Calculated properties

CaGeP2O8 in C2/m / r2SCAN+D3(BJ)-ATM / V/N: 11.4 Å^3/atom [experimental value: CaGeP2O8 (C2/c): volume 11.48 Å³/atom (293 K, diffraction)]
CdPb2S3 in Immm, +1.6% biaxial strain in the (001) plane / r²SCAN / frequency of the lowest Γ-point optical mode (negative values denote imaginary frequencies): -65.52 cm-1 / average high-frequency dielectric constant: 11.40 / long-wavelength refractive index n_∞ averaged over polarisation directions: 3.376
LaAgCuZn3 in #187 / r²SCAN / DOS near E_F (about ±0.2 eV): 0.487 states/eV per atom / unscreened plasma energy averaged over polarisation directions: 5.087 eV / Drude ħω_p (ab-plane component): 4.936 eV / ħω_p,c: 5.376 eV / directionally averaged resistivity–mean free path product: 12.45 10⁻¹⁶ Ω m² / ρ_0λ within the basal plane: 12.70 10⁻¹⁶ Ω m²
Ti3RhCo2 in #123 / GGA-PBEsol (remark: without LO-TO splitting) / maximum zone-center phonon frequency (no LO-TO splitting): 274 cm-1
La2NiCu in Amm2 / LDA / formation energy: -0.19 eV per atom
NbW2Mo2C5 in #156 / OFR2 / formation energy: -0.26 eV per atom
BaY in #164 / GGA-PBEsol / formation energy: 0.15 eV per atom
BSb in #136 / HSE / crystallographic density D_x: 5.848 g cm⁻³ / avg. NN distance r_NN: 2.243 Å / unit-cell parameter a: 6.389 Å / unit-cell parameter c: 3.688 Å / B-site bond length averaged over the 4 nearest neighbours: 2.267 Å
AlNi3Pt4 in I4/mmm / GGA-PBEsol / compression modulus: 241 GPa
Zr2AuAg in #99 / SevenNet-0 (machine-learned potential) / G_H: 28.24 GPa / E_VRH: 78.06 GPa / C11: 120.7 GPa / C12: 91.57 GPa / C13: 105.5 GPa / C33: 184.2 GPa
Zr3AlC2 in #194, in the Ti3AlC2 lattice / GGA-PBEsol / ρ(300 K): 49.3 μΩ-cm
Ga4BAs5 in #160 / r²SCAN / unit-cell parameter a: 3.894 Å / unit-cell parameter c: 47.88 Å / crystallographic density D_x: 5.264 g cm⁻³ / avg. NN distance r_NN: 2.335 Å